Q: What does r2SCAN give for MgBi2O6 [P42/mnm] (-1% biaxial strain in the (001) plane)?
A: The lattice constant a is 4.798 Å, the lattice constant c is 9.847 Å, the density is 7.887 g/cm³, the mean distance to the nearest neighbour is 2.074 Å, the shortest distance from Bi to its first shell of neighbours is 2.093 Å and the longest distance from Bi to its first shell of neighbours is 2.117 Å.
Experiment gives unstrained MgBi2O6 (P42/mnm) a = 4.826, c = 9.719 Å (powder).

Task: estimate the r2SCAN result for orthorhombic AuCu₂GaTe₄ [Fmm2].
Answer: lattice constant a 8.529 Å, lattice constant b 8.555 Å, lattice constant c 11.97 Å, density 6.877 g/cm³ and mean distance to the nearest neighbour 2.578 Å

Q: What does r2SCAN+D3(BJ) give for InSbSeTe2 [R3m] (at 2 GPa)?
A: The lattice constant a is 4.141 Å, the lattice constant c is 28.80 Å, the density is 6.649 g/cm³, the mean distance to the nearest neighbour is 2.898 Å, the shortest distance from Te to its first shell of neighbours is 2.847 Å and the longest distance from Te to its first shell of neighbours is 2.942 Å.

Task: estimate the HSE06+D3 result for monoclinic C₂H₅O₃Re [P2₁/c] (under an applied pressure of 6 GPa).
Answer: lattice constant a 5.956 Å, lattice constant b 4.545 Å, lattice constant c 14.66 Å, density 4.562 g/cm³, mean distance to the nearest neighbour 1.310 Å and shortest distance from O to its first shell of neighbours 1.701 Å
Experiment gives C2H5O3Re (P21/c) a = 6.421 Å (single crystal, 150 K, single-crystal X-ray diffraction, on the paper's own axes).

Task: estimate the r2SCAN result for tetragonal RhPt₈ [I4/mmm] (+1.5% uniaxial strain parallel to [001]).
Answer: lattice constant a 8.283 Å, lattice constant c 3.979 Å, density 20.24 g/cm³, mean distance to the nearest neighbour 2.742 Å, shortest distance from Pt to its first shell of neighbours 2.737 Å and longest distance from Pt to its first shell of neighbours 2.811 Å

Task: estimate the r2SCAN+rVV10 result for monoclinic HfMoSn₂Se₈ [C2/m] (biaxially strained by -2.25% in the (010) plane).
Answer: lattice constant a 11.82 Å, lattice constant b 7.512 Å, lattice constant c 8.776 Å, density 6.527 g/cm³, mean distance to the nearest neighbour 2.620 Å and shortest distance from Mo to its first shell of neighbours 2.591 Å

Task: estimate the r2SCAN result for tetragonal ZrPd₂Cu [I4/mmm].
Answer: lattice constant a 3.982 Å, lattice constant c 7.835 Å, density 9.826 g/cm³, mean distance to the nearest neighbour 2.793 Å, shortest distance from Zr to its first shell of neighbours 2.793 Å and longest distance from Zr to its first shell of neighbours 2.816 Å

Task: estimate the PBEsol result for orthorhombic Cu₃SbTe₄ [Fmm2] (I4̄-ordered).
Answer: lattice constant a 8.514 Å, lattice constant b 8.535 Å, lattice constant c 11.99 Å, density 6.273 g/cm³ and mean distance to the nearest neighbour 2.573 Å

Task: estimate the r2SCAN result for monoclinic NbW₂Mo₄ [C2/m] (under an applied pressure of 12 GPa).
Answer: lattice constant a 18.02 Å, lattice constant b 4.434 Å, lattice constant c 2.714 Å, density 13.00 g/cm³, mean distance to the nearest neighbour 2.693 Å and shortest distance from Mo to its first shell of neighbours 2.681 Å

Task: estimate the PBEsol result for CoPt2Ni5 [I4/mmm] (+0.75% uniaxial strain along [001]).
Answer: lattice constant a 3.685 Å, lattice constant c 13.81 Å, density 13.15 g/cm³, mean distance to the nearest neighbour 2.478 Å, shortest distance from Pt to its first shell of neighbours 2.605 Å and longest distance from Pt to its first shell of neighbours 2.632 Å

Task: estimate the r2SCAN result for In6WO12 [R-3].
Answer: lattice constant a 9.536 Å, lattice constant c 8.972 Å, density 7.506 g/cm³, mean distance to the nearest neighbour 2.024 Å, shortest distance from W to its first shell of neighbours 1.933 Å and longest distance from W to its first shell of neighbours 1.933 Å
Experimentally, it has a = 9.494, c = 8.952 Å.

Task: estimate the HSE06 result for monoclinic Pb₄Sn₃S₆Se [Cm] (+1% uniaxial strain parallel to [010]) (remark: doubtful: the cell may not be fully relaxed).
Answer: lattice constant a 14.00 Å, lattice constant c 12.62 Å, shortest distance from Pb to its first shell of neighbours 2.802 Å, longest distance from Pb to its first shell of neighbours 3.216 Å and mean transverse strain -0.308 %

Task: estimate the HSE06 result for pyrochlore bismuth stannate [Fd3̄m].
Answer: lattice constant a 10.61 Å, density 8.548 g/cm³, mean distance to the nearest neighbour 2.126 Å, shortest distance from Bi to its first shell of neighbours 2.296 Å and longest distance from Bi to its first shell of neighbours 2.592 Å

Task: estimate the PBEsol result for CrIrPd6 [P4/mmm] (remark: doubtful).
Answer: lattice constant a 5.430 Å, lattice constant c 3.881 Å, density 12.81 g/cm³ and mean distance to the nearest neighbour 2.712 Å

Task: estimate the r2SCAN+rVV10 result for monoclinic TiMoReSe₆ [Cm] (biaxially strained by -3.6% in the (010) plane).
Answer: lattice constant a 15.58 Å, lattice constant b 3.391 Å, lattice constant c 7.229 Å, density 7.534 g/cm³, mean distance to the nearest neighbour 2.501 Å and shortest distance from Re to its first shell of neighbours 2.496 Å

Task: estimate the r2SCAN result for W3MoCu2Al10 [P4/mmm] (-1% biaxial strain in the (001) plane).
Answer: lattice constant a 5.260 Å, lattice constant c 8.235 Å, density 7.611 g/cm³, mean distance to the nearest neighbour 2.630 Å, shortest distance from Cu to its first shell of neighbours 2.630 Å and longest distance from Cu to its first shell of neighbours 2.708 Å

Q: What does PBEsol give for wolframite-type MgWO4 [P2/c]?
A: The lattice constant a is 4.689 Å, the lattice constant b is 5.682 Å, the lattice constant c is 4.933 Å, the density is 6.877 g/cm³, the mean distance to the nearest neighbour is 1.882 Å and the β of the conventional cell is 90.59 °.
When MgWO4 (P2/c) is measured, a = 4.689, b = 5.675, c = 4.928 Å (wolframite, powder x-ray diffraction, on the paper's own axes) and the density is 6.89 g/cm³.

Task: estimate the r2SCAN result for rhombohedral Lu₆TaO₁₂ [R3̄] (biaxially strained by -2% in the (0001) plane).
Answer: lattice constant a 9.436 Å, lattice constant c 9.251 Å, density 9.935 g/cm³, mean distance to the nearest neighbour 2.077 Å, shortest distance from Lu to its first shell of neighbours 2.129 Å and longest distance from Lu to its first shell of neighbours 2.501 Å

Task: estimate the r2SCAN result for CaSn2Se3 [Immm].
Answer: lattice constant a 4.251 Å, lattice constant b 6.001 Å, lattice constant c 12.81 Å, density 5.227 g/cm³ and mean distance to the nearest neighbour 2.990 Å

Task: estimate the r2SCAN+D3(BJ) result for trigonal TiSn₃S₈ [P3m1].
Answer: lattice constant a 3.603 Å, lattice constant c 23.65 Å, density 4.125 g/cm³, mean distance to the nearest neighbour 2.531 Å, shortest distance from Ti to its first shell of neighbours 2.464 Å and longest distance from Ti to its first shell of neighbours 2.466 Å

Q: What does PBEsol give for cubic LuMn₆Se₈ [Fm3̄m] (remark: not the ground state)?
A: The lattice constant a is 11.89 Å, the density is 4.489 g/cm³, the mean distance to the nearest neighbour is 2.511 Å, the shortest distance from Se to its first shell of neighbours is 2.482 Å and the longest distance from Se to its first shell of neighbours is 2.482 Å.

Task: estimate the r2SCAN result for rhombohedral AgCuCl₆ [R3̄] (under an applied pressure of 1.5 GPa).
Answer: lattice constant a 6.002 Å, lattice constant c 16.30 Å, density 3.763 g/cm³, mean distance to the nearest neighbour 2.334 Å, shortest distance from Cl to its first shell of neighbours 2.317 Å and longest distance from Cl to its first shell of neighbours 2.457 Å

Task: estimate the r2SCAN+rVV10 result for trigonal W₂Pb₂S₅Se₃ [P3m1] (under an applied pressure of 0.5 GPa).
Answer: lattice constant a 3.562 Å, lattice constant c 24.03 Å, density 7.415 g/cm³, mean distance to the nearest neighbour 2.586 Å, shortest distance from W to its first shell of neighbours 2.473 Å and longest distance from W to its first shell of neighbours 2.579 Å

Q: What does r2SCAN give for rhombohedral Mg₂HfBiO₆ [R3] (biaxially strained by -1.2% in the (0001) plane)?
A: The lattice constant a is 5.300 Å, the lattice constant c is 14.50 Å, the density is 7.517 g/cm³, the mean distance to the nearest neighbour is 2.043 Å, the shortest distance from Bi to its first shell of neighbours is 2.188 Å and the longest distance from Bi to its first shell of neighbours is 2.314 Å.